First-principles data

In the lab, MnF2 (P42/mnm) shows an electronic permittivity of 2.25 (rutile, single crystal, along c, infrared reflectivity). When rutile manganese(II) fluoride (structure relaxed at the r²SCAN level) is calculated with HSE06 (remark: on the structure from r²SCAN), the ε_inf is 2.29.
We ran HSE06 on MnNb2O6 (Pbcn) (on the r2SCAN+D4 structure) (remark: on the structure from r²SCAN+D4) and found that its ε_inf is 4.98.
In experiments on Zr2SnC (P63/mmc), a = 3.358, c = 14.57 Å (211 MAX phase). When zirconium tin carbide MAX phase is calculated with r2SCAN, the lattice parameter along the a axis is 3.375 Å and the c-axis lattice parameter is 14.659 Å.
When La3Si2 (P4/mbm) is calculated with SCAN, the cell volume per atom is 28.1 Å3/atom.
Experiment gives Tl2O3 (Ia-3) a formation enthalpy of -395 kJ/mol. When Tl2O3 (thallium(III) oxide) (No. 206) is calculated with rev-vdW-DF2, the E_f is -0.75 eV per atom.
In the lab, NdB6 (Pm-3m) shows a formation enthalpy of -0.484 eV per atom (at 298 K). We ran B3LYP on NdB6 (Pm-3m) and found that its E_f is -0.51 eV per atom.
Measurements on BaZrS3 (Pnma) find a band gap of 1.81 eV (distorted perovskite, ceramic, 300 K, photoluminescence). We ran r2SCAN0 on orthorhombic perovskite barium zirconium sulfide and found that its calculated bandgap energy is 2.69 eV.
When NdScO3 (Pnma) is measured, the static permittivity is 27 (perovskite, polycrystal). When NdScO3 (neodymium scandate) (No. 62) is calculated with HSE06, the static k value is 23.3.
Experimentally, ZnS (F-43m) has a static permittivity of 8.32 (experimental value quoted from earlier work). We ran r2SCAN0 on wurtzite zinc sulfide (No. 186) and found that its static k value is 7.9.
We ran LAK on linnaeite (tricobalt tetrasulfide) (remark: in its own antiferromagnetic order) and found that its net magnetization is 0.00 μB per atom.
As measured, GaN (P63mc) has a shear modulus of 118 GPa, a Young's modulus of 295 GPa (nanoindentation), a Poisson's ratio of 0.183 (298 K), a C11 of 390 GPa (single crystal, 300 K), a C12 of 145 GPa (wurtzite) and a C13 of 106 GPa (wurtzite, single crystal, bulk). We ran PBE0 on GaN (gallium nitride) and found that its shear modulus (isotropic average) is 117 GPa, its isotropic modulus of elasticity E is 293 GPa, its Poisson coefficient ν in the isotropic approximation is 0.256, its C11 is 369 GPa, its C12 is 134 GPa and its C13 is 97.4 GPa.
Experiment gives YFeO3 (Pnma) a band gap of 2.58 eV (indirect, n-type). When orthorhombic yttrium orthoferrite is calculated with HSE06+D3, the calculated bandgap energy is 3.63 eV.
In experiments on CuAlS2 (I-42d), the band gap is 3.5 eV (chalcopyrite, direct). We ran HISS on chalcopyrite copper aluminum disulfide (structure relaxed at the r²SCAN level) and found that its calculated lowest direct bandgap is 3.63 eV.
When PbSe (Fm-3m) is measured, the formation enthalpy is -24.6 kcal/mol (298 K). We ran PBE0 on rock-salt lead selenide (No. 225) and found that its E_f is -0.62 eV per atom.
Experimentally, TaC (Fm-3m) has a C44 of 153 GPa (B1, single crystal, ultrasonics). When rock-salt TaC (Fm-3m) is calculated with MS2, the C33 is 786 GPa, the C44 is 185 GPa and the C66 is 185 GPa.
Experiment gives CuCl (F-43m) a = 5.416 Å (nantokite). We ran PBEsol on γ-copper(I) chloride and found that its lattice parameter along the a axis is 5.290 Å.
Experimentally, Mg2SiO4 (Pnma) has a volume of 10.37 Å³/atom (295 K, diffraction). We ran HSE06 on alpha-magnesium orthosilicate and found that its cell volume per atom is 10.4 Å3/atom.
We ran LAK on srebrodolskite (dicalcium ferrite) and found that its C33 is 226 GPa, its C44 is 69.7 GPa and its C66 is 65.4 GPa.
Measurements on Al2Mn3O12Si3 (Ia-3d) find a = 11.621 Å (garnet, 298 K, X-ray diffraction). We ran LDA on Al2Mn3O12Si3 (No. 230) and found that its lattice parameter along the a axis is 11.477 Å.
When LaNiC2 (Amm2) is calculated with r2SCANh, the cell volume per atom is 13.9 Å3/atom.
In experiments on KTaO3 (Pm-3m), the shear modulus is 124 GPa, the Young's modulus is 316 GPa, the Poisson's ratio is 0.27, the C11 is 431 GPa (cubic, single crystal, 298 K) and the C12 is 103 GPa (cubic, single crystal, 298 K). When KTaO3 (potassium tantalate) (No. 221) is calculated with MS2, the shear modulus (isotropic average) is 134 GPa, the isotropic modulus of elasticity E is 330 GPa, the Poisson coefficient ν in the isotropic approximation is 0.236, the C11 is 463 GPa, the C12 is 81.7 GPa and the C13 is 81.7 GPa.
Measurements on Ni (Fm-3m) find a = 3.52 Å (cubic, 300 K). We ran vdW-DF3-opt2 on Ni (Fm-3m) and found that its lattice parameter along the a axis is 3.491 Å.
Measurements on Pt5Se4 (P21/c) find a formation enthalpy of -241.67 kJ/mol. We ran MACE-MPA-0 (a learned potential that was trained on PBE), at its own relaxed structure and not DFT's on Pt5Se4 (No. 14) and found that its E_f is -0.31 eV per atom.
We ran B3LYP on Ag2Mo2O7 (P-1) (remark: it relaxed far from the starting structure; of the electrons alone, at long wavelengths) and found that its index of refraction (n) is 2.02 and its linear birefringence is 0.145.